Simulation summary

formula & symmetry & case & theory & result & experiment \\
\hline
Hf$_2$Au$_3$Cu & P4mm, no. 99 & - & r2SCAN+D3(BJ) & average volume per atom 17 Å³/atom & - \\
CSi$_5$ & C2/m, no. 12 & - & r2SCAN meta-GGA & lowest ω$_{opt}$(Γ) (< 0 if imaginary) 127.4 cm-1 & - \\
BaSrLu$_2$Se$_6$ & Cm, no. 8 & at the lattice parameters of BaSrSc$_2$Se$_6$ & DFT (PBEsol) & static dielectric constant κ 16 & - \\
V$_6$Mo & R$\bar{3}$, no. 148 & +3% equibiaxial strain in (0001), other strain components zero & HSE06 hybrid DFT & DOS within ~0.2 eV of E$_F$ 1.076 states/eV per atom; strain energy per atom 31.41 meV atom⁻¹; average in-plane stress (tensile positive) 11.63 GPa & - \\
C$_4$Ge$_3$Si$_3$ & Imm2, no. 44 & - & r2SCAN meta-GGA & DOS within ~0.2 eV of E$_F$ 0.095 states/eV per atom & - \\
stannite-type Cu$_2$HgSnSe$_4$ & - & - & DFT (PBEsol) & lowest ω$_{opt}$(Γ) (< 0 if imaginary) 36.12 cm-1 & - \\
calcite-type magnesium carbonate & - & (0001)-plane biaxial strain: -0.75% & PET-OMat-S (machine-learned potential) & average volume per atom 10 Å³/atom & unstrained MgCO3 (R-3c): volume = 9.32 Å³/atom (diffraction) \\
SrMg2H6 & P4/mmm & - & DFT (PBEsol) & incompressibility 43 GPa & - \\
TaZr$_2$ & P6/mmm, no. 191 & - & SOGGA & incompressibility 132 GPa & - \\
red lead & Pbam, no. 55 & (100)-plane biaxial strain: -0.75% & DFT (PBEsol) & theoretical band gap E$_g$ 1.0 eV & unstrained Pb3O4 (P42/mbc): band gap = 2.1 eV (powder, optical) \\
ScGaAl$_2$N$_4$ & Cmmm, no. 65 & ε_[100] = +1.5%, uniaxial & DFT (PBEsol) & strain energy per atom 2.393 meV atom⁻¹; uniaxial normal stress (compression negative) 5.361 GPa & - \\
η-AuSn$_4$ & Ccce, no. 68 & (001)-plane biaxial strain: +0.8% & r2SCAN meta-GGA & lattice parameter a 6.542 Å; unit cell dimension b 12.13 Å; length of lattice vector c 6.487 Å; crystal density 8.671 g/cm^3; average distance from each atom to its closest neighbor 2.898 Å; distance from gold to the closest atom in its first coordination shell 2.898 Å & AuSn4 (Ccce): a = 6.547, b = 11.757, c = 6.496 Å (X-ray diffraction, on the paper's own axes); unstrained AuSn4 (η, PtSn4 type, Aea2): density = 9.2 g/cm³ \\
Cs$_2$AgCl$_7$ & I4/mmm, no. 139 & ε_[001] = +2.4%, uniaxial & r2SCAN meta-GGA & lattice parameter a 7.683 Å; length of lattice vector c 10.79 Å; crystal density 3.241 g/cm^3; average distance from each atom to its closest neighbor 2.621 Å; distance from chlorine to the closest atom in its first coordination shell 2.301 Å; d$_{max}$ from Cl to its first coordination shell 2.323 Å & - \\
CsBrF$_2$ & R$\bar{3}$m, no. 166 & - & AM05 & average volume per atom 25 Å³/atom & - \\
GaAl$_3$As$_3$Sb & R3m, no. 160 & - & GFN1-xTB (tight binding) & c$_{44}$ 24.66 GPa; isotropic Poisson ratio (VRH) 0.290; empirical-model Hv 3.736 GPa; longitudinal wave speed c$_L$ in a polycrystal 4.333 km/s; polycrystalline transverse sound velocity 2.355 km/s; elastic-constant Debye temperature T$_D$ 274.5 K & - \\
WOF3 & Cmcm & +0.8% biaxial strain in the (100) plane & HISS+SOC & DOS within ~0.2 eV of E$_F$ 0.171 states/eV per atom & - \\
BaGaSi & P$\bar{6}$m2, no. 187 & - & DFT (PBEsol) & average volume per atom 26 Å³/atom & - \\
MgZn$_2$Se$_3$ & I$\bar{4}$m2, no. 119 & - & DFT (PBEsol) & direction-averaged hole mass m$_h$ (harmonic mean) 0.301 m_e; Hill shear modulus 22.48 GPa; isotropic Young's modulus in the Voigt–Reuss–Hill (VRH) scheme 59.81 GPa; c$_{11}$ 97.10 GPa; c$_{12}$ 29.31 GPa & - \\
PtSn & Pnma, no. 62 & - & DFT (PBEsol) & DOS within ~0.4 eV of E$_F$ 0.265 states/eV per atom; ω$_{max}$(Γ) of the simulation cell 195.8 cm-1 & - \\
titanium trisulfide & Cmcm, no. 63 & +1.5% equibiaxial strain in (010), other strain components zero & HSEsol & theoretical band gap E$_g$ 1.0 eV & unstrained TiS3 (P21/m): band gap = 1.07 eV (optical absorption) \\
β-Si3N4 & P63/m & +1.12% shear strain between [0001] and [11-20] & HSE06 hybrid DFT & average distance from each atom to its closest neighbor 1.730 Å; distance from silicon to the closest atom in its first coordination shell 1.728 Å; d$_{max}$ from Si to its first coordination shell 1.736 Å & - \\
AgCu$_2$SbTe$_4$ & I$\bar{4}$2m, no. 121 & - & r2SCAN meta-GGA & DOS within ~0.2 eV of E$_F$ 0.170 states/eV per atom; Hill shear modulus 18.08 GPa; isotropic Young's modulus in the Voigt–Reuss–Hill (VRH) scheme 48.38 GPa; c$_{11}$ 64.51 GPa; c$_{12}$ 42.88 GPa; c$_{13}$ 41.88 GPa & - \\
TlInZnSiTe$_4$ & I222, no. 23 & ε_[100] = +1.5%, uniaxial & BEEF-vdW & strain energy per atom 1.046 meV atom⁻¹; uniaxial normal stress (compression negative) 0.702 GPa & - \\
TaAu$_6$Al & P4/mmm, no. 123 & at the lattice parameters of TaPt$_6$Al & EAM (force field) & lowest ω$_{opt}$(Γ) (< 0 if imaginary) 72.83 cm-1 & - \\